Calculated properties

| crystal | space group | system | expt. | functional | remark | atomic volume [A^3/atom] |
|---|---|---|---|---|---|---|
| AuCu5Sn6 | P-3m1 | - | - | LDA | - | 19 |
| tetragonal sodium thioarsenate | I-42m | - | - | PBEsol | - | 27 |
| rhombohedral Rb4CdAs2 | R-3m | - | - | HSE06 | - | 44 |
| Cu3AgCd2Si2Te8 | C2 | - | - | BLYP | - | 32 |
| tetragonal CrFe2Ni5 | I4/mmm | -2% (001) biaxial strain | - | r²SCAN | doubtful: it relaxed to a cell whose proportions differ from the given one's by over 8% | 11 |
| cubic Rb2AuTlF6 | Fm-3m | - | - | PBEsol | - | 19 |
| rhombohedral B2Al3NP4 | R3m | - | - | HSE06 | - | 15 |
| tetragonal PdPtSi2 | P4mm | uniaxially strained by +1% along [100] | - | SOGGA | - | 14 |
| orthorhombic dicopper tin trisulfide | Immm | - | Cu2SnS3 (Cc): volume = 20.11 Å³/atom (diffraction) | r²SCAN | - | 17 |
| orthorhombic Bi2TeO6 | Aea2 | +1.5% (001) biaxial strain | - | PBEsol | - | 14 |
| tetragonal Mo2Al3 | I4/mmm | -2.4% (001) biaxial strain | - | OFR2 | - | 15 |
| tetragonal MgZn4STe4 | I-4m2 | uniaxially strained by +4.5% along [110] | - | r²SCAN | - | 28 |